Calculated properties

Cu2Ni3La [P6/mmm]; PET-OMat-S (machine-learned potential) (remark: without LO-TO splitting); maximum zone-center phonon frequency (no LO-TO splitting): 285 cm⁻¹
SnTi3 [Pm-3m], +1% uniaxial deformation along [111]; vdW-DF3-opt1 (remark: doubtful); average Fermi velocity: 1.897 10⁵ m/s
ZnTiN2 [I-42d]; PBEsol; calculated lowest direct bandgap: 2.506 eV
La2Cs2SSe3 [P3m1]; PBEsol (remark: without LO-TO splitting); maximum zone-center phonon frequency (no LO-TO splitting): 227 cm⁻¹
BiMg2SrSb [Cmcm]; SCAN+rVV10; volume per atom: 29.6 Å^3/atom
Tl2YbCl4 [I4/mmm]; PBEsol (remark: without LO-TO splitting); maximum zone-center phonon frequency (no LO-TO splitting): 264 cm⁻¹
Ga2Rh3Nb [P4/mmm], in the unit cell of VRh3Ga2; PBEsol; DOS within ~0.2 eV of EF: 0.308 states/eV per atom
ZrWSi2 [P21/m]; PET-OMat-S (machine-learned potential); heat of formation: -0.43 eV/atom
Zn2BeSTeSe [C2]; vdW-DF3-opt1 (remark: doubtful: it includes the strain energy of another functional's geometry); heat of formation: -0.65 eV/atom
Ti3ZrS7Se [P3m1]; r²SCAN+rVV10 (remark: without LO-TO splitting); maximum zone-center phonon frequency (no LO-TO splitting): 384 cm⁻¹
PbAg2SiSTe3 [Cm]; r²SCAN+rVV10; volume per atom: 28.5 Å^3/atom
Mo2CSi [P63/mmc], in the unit cell of Ti2CSi; revTPSS; DOS within ~0.2 eV of EF: 0.634 states/eV per atom
CuK4CsO2S [P4/mmm], in the unit cell of RbK4CuO2S; HSE06; mean distance to the closest neighbouring atom: 2.462 Å; average distance from the Cs site to its 2 nearest neighbors: 2.762 Å
TiSSe [P3m1]; r²SCAN+D3(BJ); mass per unit volume: 4.258 g cm⁻³; mean distance to the closest neighbouring atom: 2.487 Å; length of lattice vector a: 3.407 Å; length of lattice vector c: 24.66 Å; average distance from the Ti site to its 6 nearest neighbors: 2.501 Å
Pd5Zn [Cmmm]; PET-OMat-S (machine-learned potential) (remark: without LO-TO splitting); maximum zone-center phonon frequency (no LO-TO splitting): 205 cm⁻¹
PtW [P-1]; HSE06; calculated band-gap energy: 0.00 eV
zincblende AlAs [F-43m]; HSE06; calculated band-gap energy: 2.10 eV [experiment: band gap 2.16 eV]
Ga3MgBa [I-4m2]; r²SCAN+rVV10; DOS within ~0.2 eV of EF: 0.339 states/eV per atom
AlHf4P [I422]; SevenNet-0 (machine-learned potential) (remark: without LO-TO splitting); maximum zone-center phonon frequency (no LO-TO splitting): 304 cm⁻¹
α-GeSe [Pnma]; sX-LDA; calculated lowest direct bandgap: 1.121 eV [experiment: smallest direct gap 1.15 eV (single crystal, room-temperature absorption)]
Ga2Ir4ZrHf [Cmmm]; SCAN; DOS within ~0.4 eV of EF: 0.227 states/eV per atom
SrSWO6 [P3]; PBEsol; hole conductivity effective mass (directional harmonic mean): 7.026 m₀; shear modulus (VRH average): 20.19 GPa; polycrystalline Young's modulus (Hill): 53.31 GPa; single-crystal elastic constant C11: 88.57 GPa; single-crystal elastic constant C12: 54.40 GPa
Sn2Se3S [Fmm2]; BEEF-vdW (remark: without LO-TO splitting); maximum zone-center phonon frequency (no LO-TO splitting): 341 cm⁻¹
V2AlC MAX phase [P63/mmc], -1% biaxial strain in the (10-10) plane; vdW-DF-cx; DOS within ~0.2 eV of EF: 0.551 states/eV per atom; elastic strain energy: 3.106 meV/atom; mean in-plane stress (negative in compression): -4.114 GPa